Computed values

## K₃Cu₈Se₆ (space group C2/m)
r2SCAN results
real relative permittivity (n² − k²) at 633 nm: 7.5
imaginary part of the dielectric constant at a wavelength of 633 nm: 3.2

## V₆Mo₅Sn (space group Immm)
r2SCAN results
formation energy per atom: -0.12 eV atom⁻¹

## Cu₂Cr₃SbS₈ (space group R3̄m)
r2SCAN results
n(Cu 3d) per atom summed over filled states: 9.7
band center ε_3d − EF of occupied Cu states: -1.96 eV
n(Cr 3d) per atom summed over filled states: 4.7
band center ε_3d − EF of occupied Cr states: -2.49 eV
n(Sb 5s) per atom summed over filled states: 1.5
band center ε_5s − EF of occupied Sb states: -10.48 eV

## MgPd₂Zn₂ (space group P4/mbm)
r2SCAN results
free-carrier plasma energy without interband screening: 6.47 eV
unscreened plasma energy (minimum over polarisation directions): 5.88 eV
lowest plasmon energy ħω_pl: 10.30 eV
localised surface plasmon Q factor (−ε1/ε2) for 633 nm light: 0.59
solar absorptance αs (opaque): 32 %
luminous transmittance T_lum for a 10 nm thin film: 31 %

## La₂Pd₄Pt₂P (space group I4/mmm)
r2SCAN results
n(La 5d) per atom summed over filled states: 2.0
band center ε_5d − EF of occupied La states: -3.71 eV
n(La 4f) per atom summed over filled states: 0.2
band center ε_4f − EF of occupied La states: -3.05 eV
n(Pd 4d) per atom summed over filled states: 9.3
band center ε_4d − EF of occupied Pd states: -3.52 eV

## Y₂Pt₂Zn (space group Immm)
r2SCAN results
stiffness coefficient c11: 186 GPa
stiffness coefficient c12: 95.2 GPa
stiffness coefficient c13: 89.5 GPa
stiffness coefficient c22: 208 GPa
stiffness coefficient c23: 65.1 GPa
stiffness coefficient c33: 179 GPa

## La₂Au₄ZnBi (space group P3̄m1)
r2SCAN results
CIELAB lightness L*: 79
CIE 1976 a* coordinate: -4
CIELAB b*: 7
C* (CIELAB color): 7

## NiCo₂O₆ (space group C2/m)
r²SCAN+U+rVV10 results
n(Ni 3d) per atom summed over filled states: 7.9
centroid of the occupied Ni 3d PDOS (E_VBM = 0): -3.60 eV
n(Co 3d) per atom summed over filled states: 6.9
centroid of the occupied Co 3d PDOS (E_VBM = 0): -3.49 eV
n(O 2p) per atom summed over filled states: 4.8
centroid of the occupied O 2p PDOS (E_VBM = 0): -3.00 eV

## Ba₄PtSBr₂ (space group P2/m)
HSE06 results
calculated band gap Eg: 0.00 eV

## YAgF₄ (space group P4/mmm)
HSE06 results
calculated band gap Eg: 4.77 eV

## LuOsB₄ (space group Pbam)
r2SCAN results
interband part of Im ε(ω) at a photon energy of 3 eV: 13
interband part of Im ε(ω) at a photon energy of 5 eV: 12

## Zr₁₂TaIn₃ (space group P4/mmm)
r2SCAN results
formation energy per atom: -0.17 eV atom⁻¹

## La₄SnAsS₂ (space group P2/m)
r²SCAN+rVV10 results
electric field gradient Vzz at Sn: -1.23 ×10²¹ V/m²
ηQ(Sn): 0.73
electric field gradient Vzz at As: 1.98 ×10²¹ V/m²
ηQ(As): 0.24
absolute value of the nuclear quadrupole coupling constant of arsenic: 14.9 MHz
highest nuclear quadrupole resonance frequency of arsenic: 7.53 MHz

## Ni₅CuIn₂ (space group Pbam)
r2SCAN results
n(In 5p) per atom summed over filled states: 2.5
band center ε_5p − EF of occupied In states: -4.00 eV

## Cs₂Np₂S₅ (space group Cmce)
r²SCAN+rVV10 results
n(Cs 5p) per atom summed over filled states: 5.9
n(Np 6d) per atom summed over filled states: 2.3
n(Np 5f) per atom summed over filled states: 3.9
n(S 3p) per atom summed over filled states: 4.6

## K₂LaPuSe₄ (space group P2/m)
r²SCAN+rVV10 results
n(Pu 5f) per atom summed over filled states: 5.3
centroid of the occupied Pu 5f PDOS (E_VBM = 0): -0.66 eV
n(Se 4p) per atom summed over filled states: 4.8
centroid of the occupied Se 4p PDOS (E_VBM = 0): -2.24 eV

## TlIn₅S₆ (space group P2₁/m)
r²SCAN+rVV10 results
hole effective mass at 18 degrees from the direction perpendicular to the ab plane: 0.35 m₀
effective hole mass parallel to b: 0.41 m₀
hole effective mass at 18 degrees from the crystallographic a direction: 1.6 m₀

## Ag₂CuPdCl₆ (space group P1)
r²SCAN+U+rVV10 results
largest local spin moment inside an integration sphere: 0.50 μB

## Pt5Ge (space group C2/m)
r2SCAN results
free-carrier plasma energy without interband screening: 3.18 eV
unscreened plasma energy (minimum over polarisation directions): 2.92 eV
localised surface plasmon Q factor (−ε1/ε2) for 633 nm light: 0.37
solar absorptance αs (opaque): 33 %
luminous transmittance T_lum for a 10 nm thin film: 20 %
interband ε2 averaged over 800–2500 nm: 64

## La2Rh3AuAs4 (space group P-4m2)
r2SCAN results
n(Au 5d) per atom summed over filled states: 9.5
band center ε_5d − EF of occupied Au states: -5.27 eV
n(As 4s) per atom summed over filled states: 1.6
band center ε_4s − EF of occupied As states: -11.80 eV
n(As 4p) per atom summed over filled states: 3.5
band center ε_4p − EF of occupied As states: -4.11 eV

## Cs₄H₂BrF (space group Imma)
r²SCAN+rVV10 results
hull distance: 64 meV/atom
energy of cohesion: 2.60 eV atom⁻¹
calculated density: 3.85 g/cc

## huntite-type GdAl₃(BO₃)₄
r2SCAN results
mean net atomic charge of Gd from Bader analysis: 2.24 e
mean net atomic charge of Al from Bader analysis: 2.61 e
mean net atomic charge of B from Bader analysis: 2.43 e
mean net atomic charge of O from Bader analysis: -1.65 e

## CoRuIr (space group Imm2)
r2SCAN results
mean atoms-in-molecules (AIM) basin volume for Co: 9.9 Å3
mean atoms-in-molecules (AIM) basin volume for Ru: 13.3 Å3
mean atoms-in-molecules (AIM) basin volume for Ir: 15.4 Å3

## CuMn2GeS4 (space group I-42m)
r2SCAN results
average volume per atom: 20.7 Å3/atom

## Hf₂ON₂ (space group P1)
r2SCAN results
G: 109 GPa
E: 282 GPa
Poisson's ratio (μ): 0.29
calculated density: 10.5 g/cc
bulk modulus under hydrostatic loading: 226 GPa
elastic anisotropy (universal index): 0.03

## Cs4AuBr3 (space group Cmmm)
r²SCAN+rVV10 results
calculated smallest valence-to-conduction band separation at the same k-point: 3.79 eV
calculated band gap in the presence of spin-orbit coupling: 3.60 eV

## Tb2Ni2In (space group P4/mbm)
r2SCAN results
CIELAB lightness L*: 79
CIE 1976 a* coordinate: 1
CIELAB b*: 2
C* (CIELAB color): 2

## C4H4KN3O5 (space group P21/c)
r²SCAN+rVV10 results
electric field gradient Vzz at K: -1.34 ×10²¹ V/m²
ηQ(K): 0.93
absolute value of the nuclear quadrupole coupling constant of potassium: 1.96 MHz
highest nuclear quadrupole resonance frequency of potassium: 1.11 MHz

## VNi₈B₂ (space group C2/m)
r2SCAN results
ρλ along the worst axis: 16.6 ×10⁻¹⁶ Ω m²

## AgPuO₄ (space group C2/m)
r²SCAN+U results
magnitude of ms(Ag) with SOC: 0.18 μB
magnitude of ms(Pu) with SOC: 1.49 μB
magnitude of ms(O) with SOC: 0.11 μB

## Sm3Ru4Ge13 (space group Pm-3n)
r2SCAN results
average volume per atom: 18.5 Å3/atom
measured: volume = 18.32 Å³/atom (diffraction)

## La₃PtIn (space group C2/m)
r2SCAN results
free-carrier plasma energy without interband screening: 2.27 eV
unscreened plasma energy (minimum over polarisation directions): 1.89 eV
lowest plasmon energy ħω_pl: 11.16 eV
localised surface plasmon Q factor (−ε1/ε2) for 633 nm light: 0.31
solar absorptance αs (opaque): 42 %
luminous transmittance T_lum for a 10 nm thin film: 29 %